Na₂CdSnSe₄ [I4̄] | DFT (PBEsol) | cell volume per atom 30.1 Å3/atom
Ta₃Au [Cmmm], at 8 GPa | HSE12s | cell volume per atom 17.1 Å3/atom; vs measured: Ta3Au (Pm-3n) at ambient pressure: volume = 17.78 Å³/atom (diffraction)